[PBEsol] hexagonal MoSi (space group #187): lattice constant a = 3.098 Å, lattice constant c = 3.499 Å, density = 7.083 g/cm³, mean distance to the nearest neighbour = 2.502 Å, mean distance from Mo to its 6 nearest neighbours = 2.502 Å
[HSE06] γ-Ni₂O₄Si: calculated widest gap near the Fermi level = 4.649 eV, calculated gap between filled and empty levels = 4.649 eV, largest spin moment on one atom = 1.708 μB [expt.: Ni2O4Si (Pnma): ordered moment 2.08 μB (for Ni, the larger of two sites' moments, at 2 K, by neutron diffraction, on a powder)]
[PBE+D4] rhombohedral AgF₂H (101̄0) surface (space group #166), 5.6 Å thick layer: ionization potential = 6.54 eV
[PBE] monoclinic Cu₇InO₄ (space group #10), neutral H at an interstitial site (Hᵢ), 24-atom supercell: largest shift of a host atom = 1.201 Å